Formula  Space group  System  experimental value  Functional  Volume [Å³/atom]
TaGe2Sb  R3m  +1% biaxial strain in the (0001) plane  -  DFT (PBEsol)  20.4
HgSeSnTe  Pmm2  under uniaxial strain of +4.5% in the [010] direction  -  DFT (PBEsol)  27.6
Co$_2$MgO$_4$  Pmmn  -1.2% biaxial strain parallel to (100)  -  DFT (PBE)  9.6
GaInSc$_2$Se$_6$  R3  -  -  DFT (PBE)  24.6
BiPb  C2/m  under uniaxial strain of -0.5% in the [100] direction  -  DFT (PBE)  35.0
Al$_4$P$_3$  R$\bar{3}$m  -  -  rev-vdW-DF2  17.0
LaTaO4  P-4m2  -  LaTaO4 (Cmc21): volume 13.70 Å³/atom (diffraction)  DFT-LDA  12.0
ordered AlSe$_{0.25}$S$_{0.75}$  P$\bar{6}$m2  -  -  PBE+D3(BJ)  22.2
ordered Si$_{0.5}$Sn$_{0.5}$  P6$_3$mc  -  -  DFT (PBE)  27.9
As$_2$Ga$_2$InSb  P3m1  -  -  r2SCAN meta-GGA  26.7
Al$_4$O$_7$Sr  C2/c  -  volume 13.03 Å³/atom (diffraction)  rigid-ion Morse (force field)  12.5
AlIn$_3$N$_2$P$_2$  Imm2  -  -  PET-MAD-S 1.6 (machine-learned potential)  19.0
CdMgO$_3$Sn  P4mm  -  -  CHGNet 0.3.0+D3(BJ) (machine-learned potential)  13.8
ordered Si$_{0.5}$Ge$_{0.5}$  I2$_1$2$_1$2$_1$  -  -  PET-OMat-S (machine-learned potential)  21.9
AlGa$_3$N$_2$P$_2$  Cm  -  -  r2SCAN meta-GGA  15.3
face-centered cubic Pd  -  -  volume 14.71 Å³/atom (diffraction)  DFT (PBEsol)  14.5
GeSeSn$_3$Te$_3$  R3m  -2% biaxial strain parallel to (0001)  -  DFT (PBE)  31.2
SnSi3Ge4  P-43m  -  -  MACE-MPA-0 (machine-learned potential)  23.2
HfZr3O8  P-4m2  +0.75% biaxial strain in the (100) plane  -  DFT (PBE)  11.6
Co$_7$Fe$_9$  Pm$\bar{3}$m  under uniaxial strain of -0.8% in the [110] direction  -  DFT (PBE)  11.5
NbSi$_4$Ti  Amm2  under uniaxial strain of +3% in the [001] direction  -  PET-OMat-S (machine-learned potential)  15.0
GeMoSi$_3$W  Amm2  under uniaxial strain of -1.5% in the [010] direction  -  DFT (PBE)  13.9
AlInS$_3$  P6$_3$/mmc  under uniaxial strain of +0.5% in the [11$\bar{2}$0] direction  -  DFT (PBEsol)  20.4
SrPSe3  P21/c  -  volume 26.68 Å³/atom (diffraction)  PET-MAD-S 1.6 (machine-learned potential)  27.3
CdO$_2$SeV  P4/mmm  -  -  PET-OMat-S (machine-learned potential)  15.7
C$_3$Sn  P$\bar{4}$m2  -  -  r2SCAN meta-GGA  10.3
AlN$_8$ScY$_6$  C2/m  -  -  PET-OMAD-S (machine-learned potential)  13.2
Ba3ZnP2S  P4/mmm  -  -  DFT (PBE)  34.0
Rb$_4$Se$_4$Zr  P$\bar{4}$3m  +2% biaxial strain parallel to (110)  -  PET-OMat-S (machine-learned potential)  40.4
ordered In$_{0.5}$Ga$_{0.5}$Sb  P3m1  -  -  SCAN  31.7
Co$_3$GeSi$_2$Ti$_3$  P$\bar{6}$  -1% biaxial strain parallel to (0001)  -  DFT (PBEsol)  12.7
AlB$_2$N$_3$  R32  P = 0.5 GPa  -  rVV10  10.3